Q: What does revPBE+D3 give for vulcanite CuTe [Pmmn, No. 59]?
A: The volume per atom is 20.3 Å³/atom.
Experimentally, it has a volume of 22.45 Å³/atom (diffraction).

Task: estimate the r2SCAN, at 300 K with vibrations result for hexagonal AlTi3C2 [P63/mmc, No. 194].
Answer: volume per atom 12.8 Å³/atom

Q: What does DFT-PBE give for hexagonal ZnCaOS [P63mc, No. 186]?
A: The volume per atom is 17.7 Å³/atom.

Task: estimate the LAK result for tetragonal Ag5CsTe3 [P42/mnm, No. 136].
Answer: volume per atom 30.5 Å³/atom
Measurements on Ag5CsTe3 (P42/mnm) find a volume of 27.51 Å³/atom (diffraction).

Q: What does MS2 give for orthorhombic FeSi2?
A: The volume per atom is 12.2 Å³/atom.
Measurements on it find a volume of 12.54 Å³/atom (diffraction).

Q: What does r2SCANh give for hexagonal ZnBa3Sb2O9 [P63/mmc, No. 194]?
A: The volume per atom is 14.3 Å³/atom.
Experimentally, it has a volume of 14.29 Å³/atom (diffraction).

Q: What does rev-vdW-DF2 give for rhombohedral YCsTe3O8 [R-3, No. 148]?
A: The volume per atom is 17.4 Å³/atom.
As measured, YCsTe3O8 (R-3) has a volume of 17.48 Å³/atom (298 K, diffraction).

Q: What does DFT-PBE give for Ba3Gd2P4S16 [Pbcn]?
A: The volume per atom is 26.1 Å³/atom.
As measured, it has a volume of 24.87 Å³/atom (293 K, diffraction).

Q: What does B3LYP give for portlandite CaO2H2?
A: The volume per atom is 11.6 Å³/atom.
In the lab, CaO2H2 (P-3m1) shows a volume of 11.04 Å³/atom (diffraction).

Q: What does vdW-DF2 give for monoclinic InSb2Se4Br [C2/m, No. 12]?
A: The volume per atom is 32.0 Å³/atom.
In the lab, it shows a volume of 27.35 Å³/atom (293 K, diffraction).

Q: What does B3LYP give for orthorhombic InBa2SbSe5 [Cmc21, No. 36]?
A: The volume per atom is 32.4 Å³/atom.
In the lab, it shows a volume of 29.56 Å³/atom (153 K, diffraction).

Task: estimate the HSEsol result for K2Mn(SO4)2·2H2O [P-1].
Answer: volume per atom 11.7 Å³/atom
When it is measured, the volume is 11.94 Å³/atom (diffraction).

Task: estimate the BLYP result for tetragonal Cu2SrO2 [I41/amd, No. 141].
Answer: volume per atom 15.9 Å³/atom

Q: What does optB86b-vdW give for AlB2-type MnB2?
A: The volume per atom is 7.6 Å³/atom.
When it is measured, the volume is 7.93 Å³/atom (diffraction).

Q: What does revPBE give for orthorhombic PbFeO4B [Pnma, No. 62]?
A: The volume per atom is 13.8 Å³/atom.
In the lab, PbFeO4B (Pnma) shows a volume of 12.39 Å³/atom (293 K, diffraction).

Task: estimate the SCAN result for NaCl-type YbSe.
Answer: volume per atom 24.2 Å³/atom
In experiments on YbSe (Fm-3m), the volume is 26.09 Å³/atom (diffraction).

Task: estimate the r2SCAN+D3 result for cementite-type Pd3Si.
Answer: volume per atom 14.2 Å³/atom

Task: estimate the r2SCAN+rVV10 result for K2CrO4 [Pnma].
Answer: volume per atom 16.0 Å³/atom
Experiment gives K2CrO4 (Pnma) a volume of 16.84 Å³/atom (diffraction).

Q: What does revPBE give for Li2PbGeS4 [I-42m]?
A: The volume per atom is 22.1 Å³/atom.

Task: estimate the DFT-r2SCAN result for cubic Mn3Si [Fm-3m, No. 225].
Answer: volume per atom 11.2 Å³/atom
Measurements on Mn3Si (Fm-3m) find a volume of 11.71 Å³/atom (diffraction).

Q: What does AM05 give for NbNi3 [Pmmn]?
A: The volume per atom is 11.9 Å³/atom.
When it is measured, the volume is 12.32 Å³/atom (diffraction).

Q: What does vdW-DF2 give for monoclinic Nb2K3AsSe11 [Cc, No. 9]?
A: The volume per atom is 31.1 Å³/atom.
In experiments on Nb2K3AsSe11 (Cc), the volume is 27.76 Å³/atom (diffraction).

Q: What does DFT-r2SCAN give for zircon-type YAsO4?
A: The volume per atom is 13.1 Å³/atom.
Experiment gives it a volume of 12.40 Å³/atom (diffraction).

Q: What does revPBE+D3 give for wurtz-kesterite SnZnLi2Se4?
A: The volume per atom is 23.6 Å³/atom.
When SnZnLi2Se4 (Pc) is measured, the volume is 24.45 Å³/atom (296 K, diffraction).